ilmenite-type LiNbO3 (space group R-3) by GW (G0W0@PBE) -> theoretical band gap 5.75 eV [experiment: LiNbO3 (R3c): optical gap = 3.78 eV]
w-BN, (11-20) facet, film 6.4 angstroms in thickness by HSE06@PBE -> theoretical band gap 5.06 eV [experiment: bulk BN (h-BN, P63/mmc): band gap = 5.97 eV (approximate)]
tetragonal O2Zr (space group P4_2/nmc), (100) facet, film 9.1 angstroms in thickness by PBE0@PBE -> theoretical band gap 5.47 eV [experiment: bulk O2Zr (tetragonal, P42/nmc): band gap = 5.8 eV]
zinc-blende GaSb (space group F-43m) by WC -> theoretical band gap 0.00 eV [experiment: band gap = 0.7 eV (sphalerite)]
ferroelectric LiO3Ta by HSE06@PBE -> theoretical band gap 5.58 eV [experiment: band gap = 4.7 eV]
orthorhombic BaBiClO2 (space group Cmcm) by PBE -> theoretical band gap 3.38 eV [experiment: band gap = 3.71 eV (powder, UV-vis diffuse reflectance)]
InCu2Sb (space group P-6m2), (11-20) surface, 12.6 Å film by PBE -> theoretical band gap 0.00 eV
ScInAlGaO6 (space group R3) by HSE06 -> theoretical band gap 4.87 eV
MnP-type GePd (space group Pnma), (010) facet, film 5.4 angstroms in thickness by revPBE -> theoretical band gap 0.00 eV
K2SeBr6 (space group I4/mmm) by PBEsol+D3(BJ) -> theoretical band gap 1.49 eV
monoclinic Bi2S3Sb2Te3 (space group Cm), (010) facet, film 8.3 angstroms in thickness by HSE06 -> theoretical band gap 1.60 eV
wolframite InO4Ta by HSE03 -> theoretical band gap 5.07 eV
cubic Ge7Si (space group P-43m) by LDA -> theoretical band gap 0.19 eV
rhombohedral BiSbSe2Te (space group R3m), nanosheet, 3-layer stack by TPSS -> theoretical band gap 0.54 eV [experiment: bulk BiSbSe2Te (phase not stated): band gap = 0.3 eV (single crystal, approximate, bulk gap of topological insulator)]
tetragonal Ca2O6TiZr (space group I4/m) by r2SCAN -> theoretical band gap 3.28 eV
4H-SnS2 (space group P63mc), sheet, 1 layer by LDA -> theoretical band gap 1.38 eV [experiment: bulk SnS2 (4-layer polytype, P63mc): band gap = 2.22 eV (optical absorption)]
orthorhombic B2Co3Fe (space group Fmm2), (110) facet, film 5.5 angstroms in thickness by r2SCAN -> theoretical band gap 0.00 eV
monoclinic Hf2SSe5Zr (space group Cm) by optB88-vdW -> theoretical band gap 0.57 eV
monoclinic Al2InN5Sc2 (space group C2/m), (100) facet, film 4.4 angstroms in thickness by LDA -> theoretical band gap 0.00 eV
trigonal AlAs3Ga2 (space group P3m1), (11-20) facet, film 8.1 angstroms in thickness by LDA -> theoretical band gap 1.11 eV
A15 SbTa3 by LAK -> theoretical band gap 0.00 eV [experiment: band gap = 0 eV (a metal, no gap)]
NaLiZn3Te4 (space group P-43m) by PBEsol -> theoretical band gap 1.26 eV
AlCu2InO4 (space group P-3m1), (11-20) surface, 6.2 Å film by PBE -> theoretical band gap 0.48 eV
orthorhombic AsGa3PSb (space group Imm2) by HSEsol -> theoretical band gap 1.16 eV